At the r²SCAN level, orthorhombic ZrTiNb₃ (Cmcm, #63) shows a maximum ρλ over the transport axes of 10.8 ×10⁻¹⁶ Ω m².

According to r²SCAN, cubic BaAg₅ (F4̄3m, #216) has a volume of 22 Å3/atom. Experimentally, BaAg5 (P6/mmm) has a volume of 22.42 Å³/atom (diffraction).

According to r²SCAN, monoclinic potassium lutetium double phosphate (P2₁/m, #11) has a ⟨V_Bader⟩(K) of 17.8 Å^3, a ⟨V_Bader⟩(Lu) of 11.9 Å^3, a ⟨V_Bader⟩(P) of 2.7 Å^3 and a ⟨V_Bader⟩(O) of 15.0 Å^3.

At the r²SCAN level, tetragonal RbAgH₂ (I4̄2d, #122) shows a ⟨V_Bader⟩(Rb) of 26.7 Å^3, a ⟨V_Bader⟩(Ag) of 25.4 Å^3 and a ⟨V_Bader⟩(H) of 8.9 Å^3.

At the r²SCAN level, Ba2PdPt4As3 (P-4m2) shows an unscreened free-carrier plasma energy ħω_p of 3.62 eV, a lowest of the three principal unscreened plasma energies of 2.58 eV, an energy of the lowest-lying plasmon of 12.65 eV, a solar absorptance of an opaque sample of 49 %, a daylight transmittance of a 10 nm film of 33 % and an energy width ΔE of the hyperbolic window of 0.00 eV.

According to r²SCAN+rVV10, monoclinic InSeF (C2/m, #12) has a mh* (DOS) of 1.7 m_0, a VB effective density of states at 300 K of 5.4e+19 per cm³ and an energy separation between the two highest valence bands of 0.50 eV.

At the r²SCAN level, tetragonal LiMgPdF₆ (P4₂nm, #102) shows a net magnetic moment μ of 0.1 μB per atom.

At the r²SCAN level, C15 GdAl₂ shows a ΔHf of -0.6 eV atom⁻¹.

According to r²SCAN+U+rVV10, CaMn2I6 (P-31m) has a separation of the two highest valence bands in the VBM spin channel of 0.00 eV.

According to r²SCAN, Sc5Rh4Ga (P4/mmm) has a volume of 17 Å3/atom.

According to r²SCAN, monoclinic ScAu₅ (C2/m, #12) has an unscreened free-carrier plasma energy ħω_p of 5.13 eV, a lowest of the three principal unscreened plasma energies of 4.87 eV, an energy of the lowest-lying plasmon of 10.46 eV, a LSPR quality factor −ε′/ε″ (λ = 633 nm) of 0.26, a solar absorptance of an opaque sample of 38 % and a daylight transmittance of a 10 nm film of 35 %.

At the r²SCAN level, monoclinic LiCeAgSe₃ (P2₁/m, #11) shows a first-neighbor distance r(Li–Se) of 2.55 Å, a first-neighbor distance r(Ag–Se) of 2.66 Å and a first-neighbor distance r(Ce–Se) of 2.83 Å.

According to r²SCAN, tetragonal SrTaRuAs₂ (I4̄m2, #119) has a N(EF) of 0.52 per eV per atom.

At the r²SCAN level, Cu2Au8Al (C2/m) shows a rigidity modulus of 23.6 GPa, a Young modulus of 67.4 GPa, a transverse contraction ratio of 0.43, a crystal density of 16.1 g cm⁻³, a K of 150 GPa and an elastic anisotropy index Aᵁ of 2.6.

According to r²SCAN+U, triclinic rubidium hexafluorotungstate(V) (P1̄, #2) has a B0 of 18 GPa.

At the r²SCAN+U+rVV10 level, Cs3TlMn2Br8 (P-3m1) shows an absolute value of the spin moment μS at the Mn site (SOC included) of 4.37 Bohr magnetons.